DFT results

According to EV93, the (010) HgZnS2 surface [Pna21, no. 33] (7.9 Å film) has a calculated E_g of 1.97 eV.
At the r²SCAN+D3(BJ)-ATM level, the (110) MgLa2Zn surface [Fm-3m, no. 225] (8.0 Å film) shows a calculated E_g of 0.00 eV.
According to r²SCAN, the (110) Hf2Ru surface [P4/mmm, no. 123] (9.1 Å film) has a calculated E_g of 0.00 eV.
According to LDA, the (100) Cs2Rb2OAt2 surface [I4/mmm, no. 139] (5.7 Å film) has a calculated E_g of 1.14 eV.
According to r²SCAN+SOC, the (110) CsK4H5 surface [C2/m, no. 12] (11.5 Å film) has a calculated E_g of 2.75 eV.
At the HSE12s level, a (010)-oriented slab of W5Ag (about 14 Å thick ({100} on the underlying cubic axes)) shows a calculated E_g of 0.00 eV.
According to SCAN+rVV10, the (11-20) TiCoSi4 surface [R-3m, no. 166] (9.0 Å film) has a calculated E_g of 0.00 eV.
At the HSE06 level, the (100) distorted perovskite calcium hafnium sulfide surface (13.9 Å film) shows a calculated E_g of 2.77 eV.
At the HSE06 level, LaY4Ag [P4/mmm] shows a calculated E_g of 0.00 eV.
At the HSE06 level, the (010) InGaTe3 surface [P21/c, no. 14] (8.1 Å film) shows a calculated E_g of 1.78 eV.
According to HSEsol, a (11-20)-oriented slab of SrGeF (about 8 Å thick (on the ordered crystal's own axes), with Pb for the outermost Ge) has a calculated E_g of 0.48 eV.
At the PBEsol level, the (100) MgCd2Hg2S5 surface [Imm2, no. 44] (6.2 Å film) shows a calculated E_g of 1.11 eV.
At the DD-r²SCANH+SOC level, W4Te5S3 [Cm] shows a calculated E_g of 1.03 eV.
According to RS-DDH, BaYCuSe3 [P21/m, no. 11] has a calculated E_g of 1.54 eV.
At the PBEsol+DMFT level, MgCuAgTiS4 [I-4, no. 82] shows a calculated E_g of 0.98 eV.
At the PBEsol level, ScWO4 [Cmmm, no. 65] shows a calculated E_g of 0.00 eV.
Experimentally, BaZrO3 (perovskite, Pm-3m) has a band gap of 5.0 eV (powder, optical spectroscopy). According to HSE06, barium zirconate [I4/mcm, no. 140] has a calculated E_g of 4.73 eV.
According to HSE06, the (010) CaAs2 surface [P21/m, no. 11] (7.5 Å film) has a calculated E_g of 0.00 eV.
According to LDA, ZrPt5Zn4 [P4/mmm, no. 123] has a calculated E_g of 0.00 eV.
At the r²SCAN level, Ag8Au2Sn2BiSb3 [Fmm2] shows a calculated E_g of 0.00 eV.
Measurements on bulk InSn (phase not stated) find a band gap of 0 eV (a metal, no gap). At the HSE06 level, the (110) surface of InSn [I41/amd] (8.6 Å film) shows a calculated E_g of 0.00 eV.
According to HSE06, Zr3B4 [Immm, no. 71] has a calculated E_g of 0.00 eV.
At the HSE06 level, the (0001) MgCoO3 surface [R-3, no. 148] (9.0 Å film) shows a calculated E_g of 2.37 eV.
At the LDA level, the (110) surface of Cd2OSe [Cmc21] (3.6 Å film) shows a calculated E_g of 1.83 eV.
According to PBEsol, the (100) Pd2AuAg2In2 surface [C2/m, no. 12] (4.6 Å film) has a calculated E_g of 0.00 eV.
At the HISS level, Sc4CSeS2 [Cmmm, no. 65] shows a calculated E_g of 0.00 eV.
According to HSE06, Cd2Ge2PSb3 [C2] has a calculated E_g of 0.37 eV.
According to PBEsol, the (110) ZrTaIr2 surface [P4/mmm, no. 123] (6.3 Å film) has a calculated E_g of 0.00 eV.
According to LDA, CsRbC2O2 [Cmcm, no. 63] has a calculated E_g of 1.94 eV.
At the HSE06 level, IrCuZnGa [I-4m2, no. 119] shows a calculated E_g of 0.00 eV.
According to r²SCAN+rVV10, Ni2SnAs [Pmmn, no. 59] has a calculated E_g of 0.00 eV.
According to WC, a (110)-oriented slab of Mg4ZnGa (about 12 Å thick, with Al for the outermost Ga) has a calculated E_g of 0.00 eV.